Relaxed structures from a DFT study of B on Y's site in YOF (R-3m)

They can include metastable forms and reference structures, such as a clean host or a free molecule. Learned potentials proposed many of the starting structures, and made any amorphous part.

A periodic cell (BF22O22Y21, charge +1, net moment 1 μB), relaxed in DD-RSH-CAM with forces of up to 0.19 eV/Å left:
66
Lattice="7.5924 -6.5752 0 -7.5924 -2.1917 6.2998 -1.8981 -7.6711 -6.2998" pbc="T T T"
F 0.02 -8.857 -5.608
Y 3.741 -13.151 -4.653
Y -1.892 -9.853 -4.652
Y 1.883 -9.869 -4.512
O -1.906 -7.561 -4.31
O 3.772 -11.061 -4.008
O 1.982 -14.2 -3.863
O 1.848 -7.662 -3.928
O -0.091 -10.873 -3.78
B -1.897 -7.353 -2.781
O -3.159 -6.714 -2.456
O -0.644 -6.722 -2.468
O 5.691 -9.857 -2.352
O 2.033 -9.937 -2.316
O -1.909 -8.777 -2.3
O 0.054 -13.21 -2.187
Y 3.953 -11.067 -1.773
Y -5.661 -7.813 -1.674
Y 1.959 -7.815 -1.693
Y 5.689 -7.69 -1.747
Y -0.097 -4.476 -1.709
Y -3.971 -11.037 -1.645
Y 0.246 -11.043 -1.608
F -1.891 -11.587 -1.101
F 1.689 -5.676 -1.004
F 2.165 -12.192 -0.879
F -5.715 -12.077 -0.661
F 3.774 -8.873 -0.67
F -7.572 -8.835 -0.668
F -0.071 -2.196 -0.672
F -4.044 -8.991 -0.572
F 0.319 -8.983 -0.53
F -1.878 -5.104 -0.443
F -1.845 -13.973 0.509
F 0.041 -11.29 0.639
F 5.609 -7.73 0.682
F -5.731 -7.618 0.705
F 3.592 -4.42 0.69
F 0.226 -4.32 0.718
F -3.789 -11.108 0.767
F 2.022 -7.54 0.786
F -1.917 -7.623 0.94
F -3.84 -4.372 0.916
Y -3.753 -8.772 1.742
Y -7.546 -8.736 1.663
Y -0.041 -8.695 1.735
Y -1.881 -12.065 1.767
Y 3.773 -8.785 1.763
Y -1.94 -5.505 1.798
Y -5.712 -5.498 1.851
Y 1.891 -5.453 1.896
O -1.857 -9.898 2.273
O 1.794 -9.859 2.302
O 0.017 -6.514 2.347
O -7.576 -6.653 2.39
O -3.856 -6.62 2.375
O -1.771 -3.23 2.444
O -3.772 -8.846 4.026
O -0.056 -8.722 4.031
O -3.891 -2.266 3.969
O -5.746 -5.482 4.064
O -1.972 -5.526 4.067
Y -5.786 -3.308 4.55
Y -3.872 -6.641 4.576
Y -0.029 -6.566 4.561
F -1.939 -7.671 5.666
